At the strained cells' levels (r2SCAN, without spin-orbit coupling) level, Cu3TaTe4 (P-43m) (temperature: 600, bands: hse06, carriers: holes, doping: 19) shows a hole deformation potential of 0.9 eV.
At the r2SCAN level, RbSc$_5$Te$_8$ (C2/m) (temperature: 300) shows a maximum directional lattice thermal conductivity at 300 K from the Boltzmann transport equation with r2SCAN of 0.91 W/m-K, a Tr(κ$_L$)/3 of the isotopically pure material at 300 K (BTE, r2SCAN functional) of 0.63 W/m-K, a four-phonon scattering rate of heat-carrying phonons normalized to their total rate at 300 K (Boltzmann equation, r2SCAN functional) of 22.6 %, a κ-weighted median phonon MFP (r2SCAN, BTE, 300 K) of 2.9 nm, a lattice thermal conductivity along the a axis at 300 K from the Boltzmann transport equation with r2SCAN of 0.49 W/m-K and a b-axis lattice thermal conductivity at 300 K from the Boltzmann transport equation with r2SCAN of 0.91 W/m-K.
At the strained cells' stresses (r2SCAN) level, stannite Cu2ZnSiTe4 (I-42m) (temperature: 900, bands: hse06, carriers: electrons, doping: 19) shows a longitudinal elastic constant supplied to AMSET of 94 GPa.
According to r2SCAN, TiAl$_4$C$_4$ (P$\bar{3}$m1) has a net spin moment of 0.00 Bohr magnetons per atom.
At the r2SCAN, quasi-harmonic to first order level, BaB2C16 (Cmmm) shows a r²SCAN orientation-averaged coefficient of linear thermal expansion at 300 K of 1.1 ppm/°C, a mean α$_L$ (r²SCAN, 300–1000 K) of 2.3 ppm/°C, a r2SCAN-calculated mean Grüneisen constant at 300 K of 0.13 and a r2SCAN thermal pressure coefficient at 300 K of 0.16 MPa/K.
Measurements on CrTaO4 (alloy, P42/mnm) find a bulk modulus of 181 GPa. According to r2SCAN+U, CrTaO$_4$ (chromium tantalate) (Cmmm) has a bulk elastic modulus of 237 GPa.
According to r2SCAN, TiMoN$_2$ (R$\bar{3}$m) has a formation energy from the elements of -1.08 eV atom⁻¹.
According to r2SCAN, the (001) face of LiTiO$_2$ (I4$_1$/amd) has a work function φ of 2.27 eV.
At the r2SCAN+rVV10 level, Sr$_2$LaO$_3$ (P$\bar{3}$m1) shows a modulus of rigidity (G) of 62 GPa and a modulus of elasticity of 157 GPa.
At the r2SCAN+rVV10 level, CsLaIn$_4$I$_8$ (P1) shows a bulk elastic modulus of 13 GPa.
According to PBEsol, the (201) surface of Zr2Ir2GeTe (P-4m2) (remark: may be polar) has a surface energy per unit area of 1.74 J/m².
According to r2SCAN, the (02$\bar{2}$1) face of Ag$_2$TaNbO$_6$ (R3) has a surface energy per unit area of 0.94 J/m².
According to r2SCAN, Sr$_3$MoO$_6$ (P2$_1$/c) has a theoretical density of 5.14 g/cc, a ΔE vs. competing phases of 13 meV atom⁻¹ and an E$_{coh}$ of 5.67 eV atom⁻¹.
According to r2SCAN, Pb$_2$ScSbO$_6$ (lead scandium antimonate) (R3) has a theoretical density of 6.55 g/cc, a ΔE vs. competing phases of 43 meV atom⁻¹ and an E$_{coh}$ of 4.93 eV atom⁻¹.
According to r2SCAN+rVV10, Li3Ti3V2Co5Ge5 (Imm2) has an average volume per atom of 12.5 Å³ per atom.
At the r2SCAN+rVV10 level, BaTiO(TeO$_3$)$_2$ (Ama2) shows a theoretical density of 5.68 g/cc, a ΔE vs. competing phases of 43 meV atom⁻¹ and an E$_{coh}$ of 5.11 eV atom⁻¹.
At the linear response in PBEsol level, Li$_2$Zr$_3$N$_4$ (R$\bar{3}$m) shows a λ of 0.80.
According to r2SCAN, Ca$_2$La$_3$GeAs$_2$N (Cmcm) has an average volume per atom of 24.7 Å³ per atom.
At the Boltzmann equation in PET-MAD, on a structure that the potential relaxed and DFT didn't level, SiB$_2$O$_5$ (P3$_1$21) (temperature: 300) shows a coherence fraction κ$_C$/κ$_L$ at 300 K (MLIP, BTE) of 8.38 %, a relative weight of the four-phonon channel in the scattering of phonons that carry heat, from MLIP-based Boltzmann transport at 300 K of 16.9 %, a phonon MFP at 50% of cumulative κ$_L$ at 300 K from the Boltzmann transport equation with an MLIP of 13.2 nm, an a-axis lattice thermal conductivity at 300 K (BTE, machine-learned potential) of 4.88 W/m-K, a MLIP-based phonon thermal conductivity in the b direction at 300 K from Boltzmann transport theory of 4.88 W/m-K and a phonon thermal conductivity along the c axis at 300 K from the BTE with an ML potential of 2.82 W/m-K.
At the r2SCAN with the gap of HSE06, with independent particles level, AgTaO$_3$ (silver tantalate) (R$\bar{3}$c) (gap: HSE06, wavelength: 193, period: 100, width: 30, height: 150) shows a n$_{film}$(193 nm) of 2.39 and a 193 nm k value of the film of 1.19.
According to r2SCAN, Sr$_5$Ru$_2$O$_9$ (I4/mmm) (spin-unpolarized) has an average volume per atom of 14.1 Å³ per atom.
According to r2SCAN, Ge$_3$SiO$_8$ (P$\bar{4}$) has a computed energy band gap of 4.79 eV.
According to rev-vdW-DF2, NbSe$_5$ (Cmcm) has a theoretical density of 5.44 g/cc, a ΔE vs. competing phases of 48 meV atom⁻¹ and a total density of states (TDOS) at E$_F$ of 0.28 per eV per atom.
According to Boltzmann equation in PET-MAD, on a structure that the potential relaxed and DFT didn't, KCuSc$_2$O$_4$ (P$\bar{3}$m1) (temperature: 300) has an average κ$_L$ at 300 K (MLIP, BTE) of 10.48 W/m-K, a highest principal lattice thermal conductivity at 300 K from the Peierls–Boltzmann equation with a machine-learned force field of 12.16 W/m-K, a lattice thermal conductivity along the least conductive direction at 300 K (BTE, machine-learned potential) of 7.11 W/m-K, a κ$_L$,max/κ$_L$,min at 300 K (MLIP, BTE) of 1.71, a directionally averaged lattice thermal conductivity κ$_L$ of the isotopically pure crystal at 300 K from the phonon BTE with an ML potential of 10.61 W/m-K and a mean relative phonon linewidth at 300 K (BTE, machine-learning potential) of 1.84 %.